(11-20) delafossite AgInO2 surface, d_slab = 6.6 Å by PBEsol -> surface energy 0.92 J/m²
Hf2Ta3C5 (No. 12), neutral interstitial H atom, vs. pure elements, 30 atoms/cell by PET-OMAD-S (machine-learned potential) -> defect formation energy 0.96 eV
InBiSb2Te6, sheet by PBE (remark: doubtful) -> electron affinity 4.74 eV
AgIn, thin film exposing the (100) face, film thickness ~7 Å, plane indexed on the ordered lattice, Ga replacing the outermost In atoms by r²SCAN -> density of states within about 0.2 eV of the Fermi level 0.342 states/eV per atom
Sc5Al2N7 (No. 12), neutral N-site vacancy (site 2 of 4), vs. pure elements, 42 atoms/cell by vdW-DF-cx (remark: doubtful: it includes the strain energy of another functional's geometry) -> defect formation energy 4.08 eV
HfSeTe (No. 156), 2D form, 2-layer by LDA (remark: doubtful) -> work function 5.06 eV
FePt2Ni2 (R-3m), (10-11) surface, 4.6 Å film by MACE-MPA-0 (machine-learned potential) -> surface energy 1.96 J/m²
CoGa3 (No. 136) by PBEsol -> density 7.283 g/cm³, mean distance to the nearest neighbour 2.349 Å, lattice constant a 6.191 Å, lattice constant c 6.379 Å, mean distance from Co to its 8 nearest neighbours 2.402 Å [experiment: a = 6.242, c = 6.441 Å (powder X-ray diffraction with Si internal standard)]
C40 VSi2 (No. 181) by PBE -> density of states within about 0.4 eV of the Fermi level 0.473 states/eV per atom
Zn3GaBN4 (No. 9) by HSE06@PBE -> computed band gap 1.86 eV
(010) PtPd3Ni2Si3 surface (No. 38), d_slab = 21.1 Å by LDA (remark: doubtful: it includes the strain energy of another functional's geometry) -> surface energy 2.45 J/m²
Ge4Si3C (No. 8) by SCAN -> density of states within about 0.2 eV of the Fermi level 0.116 states/eV per atom
2H-MoTe2 (P63/mmc) by LDA (remark: doubtful) -> hole mass (harmonic mean over directions) 1.462 m_e
WMoSTe3 (No. 26) by vdW-DF-C09 (remark: doubtful: it includes the strain energy of another functional's geometry) -> energy of formation -0.31 eV per atom
NaCl-type HfC by r²SCAN (remark: doubtful: it includes the strain energy of another functional's geometry) -> energy of formation -1.18 eV per atom [experiment: formation enthalpy -219 kJ/mol (NaCl type)]
TiSiO4 (No. 65) by MACE-MPA-0+D3(BJ) (machine-learned potential) -> bulk modulus 263 GPa
TaFe2 (No. 227), neutral Ta on the Fe site, 24-atom supercell by PBEsol -> mean outward shift of the defect site's first shell of neighbours 0.057 Å, largest shift of a host atom 0.077 Å
(010) ordered Rb0.4K0.6Cl surface (No. 12), d_slab = 5.3 Å by PET-MAD-S 1.6 (machine-learned potential) -> surface energy 0.24 J/m²
BaHCl, (100) film, about 9 Å thick by HSE06@PBE -> electron affinity 0.95 eV
Cu3Al (Pmmn), (001) surface, 9.0 Å film by PBE+D4 (remark: doubtful: it includes the strain energy of another functional's geometry) -> surface energy 1.88 J/m²
Sn2Ge2S3Te (No. 6), 2D form, 2-layer by rev-vdW-DF2 (remark: doubtful: the gap is so narrow that the bands may be inverted) -> mean electron mass 0.23 electron masses
InGaSTe (No. 31) by PET-OMAD-S (machine-learned potential) -> bulk modulus 29 GPa
(010) Ge2Sb2Te5 surface (No. 8), d_slab = 6.1 Å by PBE -> electron affinity 3.80 eV
(11-20) InGaMgO4 surface (No. 160), d_slab = 5.0 Å by PBE -> ionization potential 5.85 eV